DFT results

* LaSc₂S₃ (P-3m1): LDA enthalpy of formation -2.19 eV per atom
* Ba₂SrCa (F-43m): rMS-RPBEl enthalpy of formation 0.02 eV per atom
* GaAl₄Sb₅ (I-4): PBEsol (remark: doubtful) static k value 14.2
* Ga₂AsSb (R-3m), lattice fixed to that of Al₂AsSb: PBEsol electronic DOS in a window of about ±0.2 eV centered on the Fermi energy 0.444 states/eV per atom, average band velocity magnitude at EF 9.849 10⁵ m/s
* Sc₄As₃Te (Cmmm): PBEsol volume per atom 20.9 Å³/atom
* YAgSSe (Cmm2), +2.25% [010] uniaxial strain, lateral dimensions fixed: r2SCAN+D3(BJ)-ATM (remark: without LO-TO splitting) highest phonon wavenumber at q = 0 (without LO–TO splitting) 302 1/cm
* NiZrO₃ (R-3): rigid-ion Morse (force field) single-crystal elastic constant C44 54.29 GPa, highest Gamma-point phonon wavenumber of the calculated cell 789.2 1/cm, polycrystalline Poisson's ratio ν (Hill average) 0.323, longitudinal sound speed in the polycrystalline material 6.660 km/s, transverse sound velocity vt of the polycrystalline aggregate 3.404 km/s, Debye temperature from elastic wave velocities 499.4 K
* Hf₃TiP₄ (P3m1), under an applied pressure of 5 GPa: r2SCAN-L volume per atom 16.8 Å³/atom
* Au₂SiSe₃ (Cmc2₁): r2SCAN+D3(BJ) (remark: without LO-TO splitting) highest phonon wavenumber at q = 0 (without LO–TO splitting) 439 1/cm
* Zr₂NbCo₂ (Immm), (001) in-plane biaxial strain of +1.2%: r2SCAN length of lattice vector a 3.851 Å, length of lattice vector b 5.407 Å, unit-cell parameter c 8.187 Å, crystallographic density Dx 7.661 g/cm3, average nearest-neighbor distance ⟨dNN⟩ 2.574 Å, shortest Co–neighbor distance in the first coordination shell 2.408 Å
* Ba2ZrSnO6 (Fm-3m): HSE06 calculated minimum direct band gap 5.880 eV [lab value: BaZr0.5Sn0.5O3 (alloy, Pm-3m): band gap 4.2 eV (UV-vis diffuse reflectance at room temperature)]
* MgCdHg₂Se₄ (I-42m): PET-OMAD-S (machine-learned potential) (remark: without LO-TO splitting) highest phonon wavenumber at q = 0 (without LO–TO splitting) 270 1/cm
* W₂SnSe₅Te (Cm): HSE06 calculated E_gap 0.58 eV
* Sr₄SbAs (P4/mmm): PBEsol in-plane ρ0 × λ (⊥ c) 28.67 10⁻¹⁶ Ω m², product of resistivity and electron mean free path along the c direction 27.86 10⁻¹⁶ Ω m², polycrystalline Poisson's ratio ν (Hill average) 0.278, longitudinal sound speed in the polycrystalline material 3.625 km/s, transverse sound velocity vt of the polycrystalline aggregate 2.010 km/s, Debye temperature from elastic wave velocities 202.3 K
* MnInAl₂ (I4/mmm): SevenNet-0 (machine-learned potential) min. optical phonon freq. at Γ (imag. as negative) 107.9 1/cm
* BaRaPdO3 (C2/c): PET-MAD-S 1.6 (machine-learned potential) volume per atom 18.0 Å³/atom
* Ga3P2Sb (Cm): SevenNet-0 (machine-learned potential) volume per atom 23.2 Å³/atom
* Pb₄ZnS₄Te (Imm2): r2SCAN volume per atom 33.4 Å³/atom
* Mn₃Sn₂Al (Cmmm): PET-OMat-S (machine-learned potential) (remark: not the ground state) G_Hill 33.59 GPa, Young's modulus (Voigt–Reuss–Hill average) 83.36 GPa, polycrystalline Poisson's ratio ν (Hill average) 0.241, longitudinal sound speed in the polycrystalline material 3.687 km/s, transverse sound velocity vt of the polycrystalline aggregate 2.154 km/s, Debye temperature from elastic wave velocities 279.9 K
* Sn2Cu (I4/mcm): PET-OMat-S (machine-learned potential) enthalpy of formation 0.01 eV per atom
* TaMnPt₂ (Fmmm): rev-vdW-DF2 net magnetization 0.70 μB per atom
* InGa₃AsSb₃ (R3m): LDA (remark: doubtful: it includes the strain energy of another functional's geometry) enthalpy of formation -0.10 eV per atom
* Cs₂CaO₂ (P-3m1): PBEsol volume per atom 23.2 Å³/atom
* Ge₅SSe₂Te₂ (R3m), +2% biaxial strain in (0001), no Poisson relaxation: PBEsol ΔE vs. the undeformed cell 7.710 meV atom⁻¹, mean in-plane stress (negative in compression) 2.559 GPa